formula & symmetry & system & functional & remark & result & experiment \\
\hline
Co & - & (0001) film, ≈10 Å thick, Co → Ni substitution at the outermost Co sites & DFT-LDA & - & electronic density of states near the Fermi level (within about 0.2 eV) 1.220 states/eV per atom; electron spin polarization in an energy window around E$_{F}$ -71.11 %; largest atomic spin magnetic moment 1.577 μB & - \\
W$_{2}$GeSi$_{3}$ & - & (010) film, thickness ≈ 12 Å, indexed as {110} in the underlying tetragonal cell, Hf substituted for the outermost Ge & DFT (PBE) & - & electronic density of states near the Fermi level (within about 0.2 eV) 0.680 states/eV per atom & - \\
orthorhombic FeCoPd$_{2}$(110) surface & Pmmm & 8.8 Å slab & r2SCAN meta-GGA & - & electronic density of states near the Fermi level (within about 0.2 eV) 0.700 states/eV per atom; electron spin polarization in an energy window around E$_{F}$ -56.32 %; largest atomic spin magnetic moment 3.334 μB & - \\
Al3Ni & Pm-3m & (111) surface, 8.9 Å film & DFT (PBE) & doubtful & electronic density of states near the Fermi level (within about 0.2 eV) 0.457 states/eV per atom & - \\
hexagonal HfMoN$_{2}$(11-20) surface & P-6m2 & 5.9 Å slab & DFT (PBE) & - & electronic density of states near the Fermi level (within about 0.2 eV) 0.578 states/eV per atom & - \\
PdSn4 & Ccce & (001) surface, 13.1 Å film & DFT-LDA & doubtful & electronic density of states near the Fermi level (within about 0.2 eV) 0.503 states/eV per atom & - \\
hexagonal ScZn$_{2}$Te$_{3}$H & P-6m2 & - & DFT (PBEsol) & - & electronic density of states near the Fermi level (within about 0.2 eV) 0.150 states/eV per atom & - \\
rhombohedral CoAl & R-3m & - & DFT (PBEsol) & - & electronic density of states near the Fermi level (within about 0.2 eV) 0.921 states/eV per atom; mean Fermi velocity ⟨v$_{F}$⟩ 3.372 10⁵ m/s; electron spin polarization in an energy window around E$_{F}$ -28.75 %; largest atomic spin magnetic moment 0.657 μB & - \\
Au & - & (111) film, ≈12 Å thick, Au → Ag substitution at the outermost Au sites & LDA+SOC & doubtful & electronic density of states near the Fermi level (within about 0.2 eV) 0.299 states/eV per atom & - \\
rhombohedral PbCdTe$_{2}$ & R-3m & - & DFT (PBE) & doubtful & electronic density of states near the Fermi level (within about 0.2 eV) 0.117 states/eV per atom & - \\
NaMnP & P4/nmm & - & DFT (PBE) & - & electronic density of states near the Fermi level (within about 0.2 eV) 0.552 states/eV per atom; electron spin polarization in an energy window around E$_{F}$ -30.52 %; largest atomic spin magnetic moment 1.523 μB & ordered moment = 3.63 μB (for Mn, at 15 K, by neutron diffraction) \\
monoclinic Ti$_{2}$NbN$_{3}$(100) surface & C2/m & 19.4 Å slab & DFT (PBEsol) & - & electronic density of states near the Fermi level (within about 0.2 eV) 0.432 states/eV per atom & - \\
orthorhombic TaW$_{2}$Mo(010) surface & Cmm2 & 11.3 Å slab & DFT (PBEsol) & - & electronic density of states near the Fermi level (within about 0.2 eV) 0.672 states/eV per atom & - \\
Si2CGe & P3m1 & (11-20) surface, 5.1 Å film & DFT (PBE) & - & electronic density of states near the Fermi level (within about 0.2 eV) 0.249 states/eV per atom & - \\
B11 TiAg(110) surface & P4/nmm & 6.1 Å slab & DFT (PBEsol) & doubtful & electronic density of states near the Fermi level (within about 0.2 eV) 1.302 states/eV per atom & - \\
alpha-Fe(110) surface & - & 13.8 Å slab & DFT-LDA & - & electronic density of states near the Fermi level (within about 0.2 eV) 1.062 states/eV per atom; electron spin polarization in an energy window around E$_{F}$ 24.30 %; largest atomic spin magnetic moment 2.496 μB & - \\
cubic ZrC(110) surface & - & 8.3 Å slab & DFT (PBE) & - & electronic density of states near the Fermi level (within about 0.2 eV) 0.456 states/eV per atom & - \\
hexagonal NbSe$_{2}$ & P6$_{3}$/mmc & sheet, 5 layers thick & DFT-LDA & - & electronic density of states near the Fermi level (within about 0.2 eV) 0.879 states/eV per atom & - \\
cubic Rh(311) surface & Fm-3m & 4.6 Å slab & DFT (PBE) & - & electronic density of states near the Fermi level (within about 0.2 eV) 1.978 states/eV per atom & - \\
tetragonal Ru$_{2}$ZnSi(110) surface & P4/mmm & 8.2 Å slab & DFT (PBEsol) & - & electronic density of states near the Fermi level (within about 0.2 eV) 1.039 states/eV per atom & - \\
rhombohedral PtTe & R-3m & - & rev-vdW-DF2 & - & electronic density of states near the Fermi level (within about 0.2 eV) 0.480 states/eV per atom; mean Fermi velocity ⟨v$_{F}$⟩ 7.921 10⁵ m/s & - \\
orthorhombic ZrTi$_{2}$N$_{3}$ & Immm & - & DFT (PBEsol) & - & electronic density of states near the Fermi level (within about 0.2 eV) 0.419 states/eV per atom & - \\
hcp Hf(0001) surface & P6$_{3}$/mmc & 17.7 Å slab & DFT (PBE) & - & electronic density of states near the Fermi level (within about 0.2 eV) 1.057 states/eV per atom & - \\
orthorhombic Ni$_{2}$InSb(100) surface & Pmn2$_{1}$ & 5.7 Å slab & AM05 & - & electronic density of states near the Fermi level (within about 0.2 eV) 0.622 states/eV per atom & - \\